Computed values

BEEF-vdW run on famatinite-type In3GaAs4, -1.5% uniaxial strain along [001] finished: volume = 28 Å^3/atom
r²SCAN run on AgAlGeS4 (space group C2, no. 5) finished: formation enthalpy = -0.6 eV atom⁻¹
HSE06 run on Cd7STe6 (space group R3m, no. 160), +1% biaxial strain in the (0001) plane, other dimensions held finished: theoretical minimum direct band gap = 1.197 eV, total energy per atom referenced to zero strain = 1.560 meV atom⁻¹, average of the two in-plane principal stresses (tension taken as positive) = 0.923 GPa
SevenNet-0 (machine-learned potential) run on ScLi4Sn (space group F-43m, no. 216) finished: G_Hill = 9.26 GPa, VRH Young's modulus = 25.85 GPa, C11 = 50.85 GPa, C12 = 36.47 GPa, C44 = 10.97 GPa, Poisson's ratio νH in the Hill approximation = 0.396
PBEsol run on Hg2Ga2S3Te (space group Pm, no. 6) finished: formation enthalpy = -0.3 eV atom⁻¹
r²SCAN run on CoNi4Ag3 (space group P4mm), +3% biaxial strain in the (100) plane, other dimensions held finished: theoretical band-gap energy = 0.0 eV
PBEsol run on Fe4Co4PtNi (space group Amm2), at 15 GPa finished: a = 3.461 angstrom, unit-cell parameter b = 3.501 angstrom, c lattice constant = 17.34 angstrom, mass per unit volume = 11.27 g cm⁻³, ⟨dNN⟩ = 2.417 angstrom, minimum first-shell distance around Fe = 2.389 angstrom
TPSS run on Ba2NbSnO6 (space group P4/mmm, no. 123) (remark: doubtful: it includes the strain energy of another functional's geometry) finished: formation enthalpy = -2.5 eV atom⁻¹
LDA run on Ir3Co (space group C2/m, no. 12), spins 120° spiral finished: net magnetic moment μ = 0.0 μB per atom
PBEsol run on Sr3HfZrO7 (space group I4mm) finished: effective mass of electrons = 0.52 m0
HSE06+D3 run on CH5NS2 (space group Pc, no. 7), at 4 GPa finished: theoretical band-gap energy = 2.2 eV
PBEsol run on BaLaNaS3 (space group Cmcm) finished: formation enthalpy = -1.8 eV atom⁻¹
LDA run on HfCr4In3 (space group P4/mmm, no. 123) finished: density of states N(E) averaged over approximately EF ± 0.2 eV = 0.727 states/eV per atom, near-EF spin polarization = -46.11 %, largest local spin magnetic moment μ_spin = 3.020 μB
MS0 run on Mg2MnIBr5 (space group Cm, no. 8), spins alternating (010) planes finished: theoretical band-gap energy = 3.1 eV
HSE06 run on V2MoCrN4 (space group P-6m2) finished: volume = 9 Å^3/atom
r²SCAN run on Au2ZnGeS2Se2 (space group Fmm2, no. 42) (remark: doubtful) finished: c lattice constant = 11.85 angstrom
HSE06 run on Ca2SnO4 (space group Pbam, no. 55), +3% biaxial strain in the (001) plane, other dimensions held finished: theoretical minimum direct band gap = 4.291 eV, total energy per atom referenced to zero strain = 20.26 meV atom⁻¹, average of the two in-plane principal stresses (tension taken as positive) = 7.977 GPa [measured: unstrained Ca2SnO4 (Pbam): band gap 5.05 eV]
WC run on AgSc2AsSe2 (space group I-4m2) finished: volume = 27 Å^3/atom
HSE06+D3(BJ) run on C4H9PO4S (space group Pc, no. 7), +1% uniaxial strain along [001] (remark: doubtful) finished: effective mass of electrons = 2.95 m0
r²SCAN run on Y3Au2Pd3 (space group P-62m) finished: formation enthalpy = -0.9 eV atom⁻¹
r2SCAN+rVV10 run on HfSnPt2S8 (space group P2/m, no. 10), +1% biaxial strain in the (001) plane finished: density of states N(E) averaged over approximately EF ± 0.4 eV = 0.186 states/eV per atom, total energy per atom referenced to zero strain = 2.517 meV atom⁻¹, average of the two in-plane principal stresses (tension taken as positive) = 1.848 GPa
HSE06 run on UAu2Si2 (space group P4/nmm, no. 129) (remark: not the ground state) finished: density of states N(E) averaged over approximately EF ± 0.2 eV = 0.248 states/eV per atom, near-EF spin polarization = 10.36 %, largest local spin magnetic moment μ_spin = 2.764 μB [measured: UAu2Si2 (tetragonal ThCr2Si2 type, I4/mmm): ordered moment 0.9 μB (single crystal, for U, 2 K, single-crystal neutron diffraction with bulk magnetization)]
r²SCAN run on ZnTi2O4 (space group Fd-3m), -1% biaxial strain in the (111) plane finished: a = 8.437 angstrom, mass per unit volume = 4.981 g cm⁻³, ⟨dNN⟩ = 1.974 angstrom, minimum first-shell distance around O = 1.946 angstrom, d_max from O to its first coordination shell = 2.043 angstrom, strain along the (111) plane normal = 1.188 %
optB88-vdW run on RbTaH6 (space group Cmme), at 2.5 GPa finished: theoretical band-gap energy = 0.0 eV
rev-vdW-DF2 run on wurtzite CdSe finished: volume = 29 Å^3/atom [measured: volume 28.05 Å³/atom (diffraction)]
mTASK run on BeTe (space group F-43m), +4.5% shear strain between [110] and [001] finished: theoretical minimum direct band gap = 4.497 eV [measured: unstrained BeTe (zinc blende, F-43m): smallest direct gap 4.1 eV (300 K, optical reflection)]
MEAM (force field) run on TiNi7 (space group P-6m2, no. 187) finished: volume = 11 Å^3/atom
PBEsol run on MgCuSTe (space group P4/mmm), at 1.5 GPa finished: density of states N(E) averaged over approximately EF ± 0.2 eV = 0.411 states/eV per atom, Fermi-surface average of vF = 5.350 10⁵ m/s
AM05 run on Cd5Zn2Se7 (space group R3m, no. 160) (remark: doubtful: it includes the strain energy of another functional's geometry) finished: formation enthalpy = -0.6 eV atom⁻¹
MS-B86bl run on Ca3SiO (space group Imma) finished: theoretical band-gap energy = 0.5 eV [measured: band gap 0.87 eV (powder, diffuse reflectance)]
HSE06 run on Ag2Li2TiS4 (space group I-42m, no. 121), +2% uniaxial strain along [001] finished: a = 5.880 angstrom, c lattice constant = 11.16 angstrom, mass per unit volume = 3.491 g cm⁻³, ⟨dNN⟩ = 2.370 angstrom, minimum first-shell distance around Ti = 2.258 angstrom, d_max from Ti to its first coordination shell = 2.258 angstrom
r²SCAN run on SrV3Mn4O12 (space group R-3) finished: largest local spin magnetic moment μ_spin = 3.820 μB